First-principles data

Cs2Mg4SSe3 (Amm2) by PBEsol => formation energy per atom -0.96 eV per atom
AgF6HfK (P312) by r2SCAN => a-axis length 6.042 angstrom, theoretical density 4.427 g/cm3, ⟨d_NN⟩ 2.133 angstrom
CsMg2Cd2P3 (P4mm) by SCAN => volume 25.6 Å³/atom
MgCdPb2P4 (I-4) by r²SCAN+rVV10 => calculated band gap 0.34 eV
CuMo6Ru (Pm-3) by MACE-MPA-0 (machine-learned potential) => lowest q = 0 optical phonon frequency ν_opt (minus sign if imaginary) 72.20 1/cm
Be4MgS2Se3 (Imm2) by PBEsol => lowest q = 0 optical phonon frequency ν_opt (minus sign if imaginary) 58.84 1/cm, mean clamped-ion dielectric constant 5.660, n_∞ (orientational average) 2.379
AgMg2GaSe4 (I-42m) by PET-OMAD-S (machine-learned potential) => Hill shear modulus 16.30 GPa, VRH Young's modulus 44.16 GPa, elastic constant C11 65.53 GPa, elastic constant C12 44.96 GPa, elastic constant C13 43.29 GPa, elastic constant C33 62.37 GPa
PtN2 (Pa-3), -0.75% uniaxial strain along [001] by r2SCAN => theoretical density 13.31 g/cm3, ⟨d_NN⟩ 1.634 angstrom, shortest N nearest-neighbour distance 1.417 angstrom, first-shell N bond distance (max.) 1.417 angstrom, average transverse strain 0.087 %
GaIr2Sc (Fm-3m), -1% biaxial strain parallel to (110) by SevenNet-l3i5 (machine-learned potential) (remark: without LO-TO splitting) => highest optical phonon frequency at Γ 237 1/cm
Cd3HgS3Se (Pm) by PBEsol => CBM effective mass 0.06 m0
Ba2Ca2InGa3Al4 (I4mm) by PBEsol => electronic DOS in a window of about ±0.4 eV centered on the Fermi energy 0.382 states/eV per atom, Hill shear modulus 23.79 GPa, VRH Young's modulus 58.59 GPa, elastic constant C11 83.14 GPa, elastic constant C12 8.97 GPa, elastic constant C13 26.19 GPa
GaNiTi (P-62m) by r2SCAN => a-axis length 6.738 angstrom, cell length c 3.118 angstrom, theoretical density 7.164 g/cm3, ⟨d_NN⟩ 2.485 angstrom, shortest Ga nearest-neighbour distance 2.408 angstrom, first-shell Ga bond distance (max.) 2.477 angstrom [measured: a = 6.798, c = 3.167 Å (diffraction)]